Computed values

| compound | space group | system | measured | method | result |
|---|---|---|---|---|---|
| As1 Ba1 Cs4 O12 Sb3 Sr3 | #143 | - | - | r²SCAN | net magnetization 0.00 μB/atom |
| TlPb4LaSe6 | I41/amd | - | - | r²SCAN+rVV10 | formation enthalpy -0.97 eV/atom |
| As4 Li3 Mn4 | #111 | - | - | r²SCAN | formation enthalpy -0.60 eV/atom |
| Ca1 Mg1 O2 | #166 | - | - | an optimally tuned hybrid | calculated band gap 7.25 eV |
| Al1 B2 Cr1 O6 | #148 | temperature: 300 | - | r²SCAN+U | four-phonon scattering fraction for heat-carrying modes at 300 K from the Boltzmann transport equation with r2SCAN+U 2.3 %; Λ_50 (r2SCAN+U phonon BTE, 300 K) 58.7 nm |
| Fe1 Pd3 | #59 | - | - | r²SCAN | ρ 10.83 g/cm³; decomposition energy ΔE_d (compound minus competing phases) 12 meV atom⁻¹; cohesive energy 4.39 eV/atom; density of states at the Fermi level 0.42 per eV per atom |
| Hf1 O10 Ta2 Te1 | #119 | (100)-oriented surface | - | r²SCAN | specific surface energy 1.29 J/m^2 |
| Cu3Se4 | Amm2 | - | - | r²SCAN+rVV10, from the optical spectrum | free-carrier plasma energy 2.60 eV |
| Cu1 K1 O2 | #47 | - | - | r²SCAN | modulus of elasticity in shear 32 GPa; Young modulus 82 GPa |
| Au1 Bi1 O2 | #11 | - | - | r²SCAN | B_0 62 GPa |
| Cd1 P2 | #33 | temperature: 300 | Cd1 P2 (P43212): thermal conductivity = 15 W/(m K) (single crystal, 300 K) | Boltzmann equation in PET-MAD, on a structure that the potential relaxed and DFT didn't | MLIP-BTE ⟨κ_lat⟩ at 300 K 7.50 W/(m·K); phonon thermal conductivity in the direction of highest conductivity at 300 K from Boltzmann transport calculations with an ML potential 8.15 W/(m·K); phonon thermal conductivity κ_ph in the direction where it is lowest, from the Boltzmann equation with an ML potential at 300 K 7.10 W/(m·K); max-to-min anisotropy ratio of the phonon thermal conductivity at 300 K from BTE calculations with a machine-learned force field 1.15; isotropic average of κ_l at 300 K in the absence of isotopic disorder (MLFF-based Boltzmann transport calculation) 7.65 W/(m·K); average phonon broadening relative to mode frequency at 300 K from the BTE with a machine-learning force field 1.10 % |
| Al2 Re1 | #139 | - | - | r²SCAN | net magnetization 0.28 μB/atom |